1. IrMo2VO8 (space group No. 44), under 10 GPa pressure: r2SCAN+SOC density of states within about 0.4 eV of the Fermi level 0.324 states/eV per atom
2. AlAs, in the AlP lattice: MS2 hole mass (harmonic mean over directions) 0.308 m_e
3. SnSSe (space group No. 187), in the WSSe lattice: PBE+D3(BJ) density of states within about 0.2 eV of the Fermi level 0.454 states/eV per atom
4. Ge2SbGaTe5 (space group No. 156): rev-vdW-DF2 lattice constant a 4.196 Å, lattice constant c 16.72 Å, density 6.351 g/cm³, mean distance to the nearest neighbour 2.927 Å, shortest distance from Ge to its first shell of neighbours 2.931 Å, longest distance from Ge to its first shell of neighbours 3.001 Å
5. Zn2SSe (space group P3m1): LDA volume 20.2 Å³/atom
6. AlN: PBEsol elastic Debye temperature 914.6 K; vs experiment: Debye temperature = 1150 K (wurtzite)
7. Pb7S4Se3 (space group R3m): PBE density 7.619 g/cm³, mean distance to the nearest neighbour 3.034 Å, lattice constant a 4.307 Å, lattice constant c 73.88 Å
8. AlGa7N8 (space group No. 8), ε = -1.5% along [010], all other strain components zero: PBE mean electron mass 0.19 m_e
9. PtHfS4 (space group No. 10), ε = -4.5% along [001], all other strain components zero: revTPSS (remark: doubtful) mean electron mass 0.40 m_e
10. SrTiO3 (space group R3m), +2.25% biaxial strain in the (11-20) plane, other dimensions held: PBEsol (remark: doubtful: the cells may differ in a second way, such as a distortion that only some of them made, so their differences needn't come from the stated change) theoretical band gap 2.29 eV; vs experiment: unstrained SrTiO3 (Pm-3m): band gap = 3.2 eV (powder, photoelectrochemical photocurrent spectrum)
11. AlInB2N4 (space group No. 156): r2SCAN+rVV10 density of states within about 0.2 eV of the Fermi level 0.268 states/eV per atom
12. Ni2PtRuSi4 (space group No. 6): PBEsol density of states within about 0.2 eV of the Fermi level 0.356 states/eV per atom
13. ilmenite-type NbLiO3, biaxially strained by +2.4% in the (0001) plane: r2SCAN+D3(BJ) energy relative to the unstrained cell 12.63 meV/atom, mean in-plane stress, positive in tension 7.499 GPa
14. Ge3Sn3N8 (space group No. 6): PET-MAD-S 1.6 (machine-learned potential) elastic Debye temperature 391.4 K
15. Al3Mo (space group No. 139): PBEsol lowest optical phonon at the zone centre (negative if imaginary) 197.7 cm⁻¹
16. AuCu3-type Sn3La: r2SCAN density of states within about 0.4 eV of the Fermi level 0.521 states/eV per atom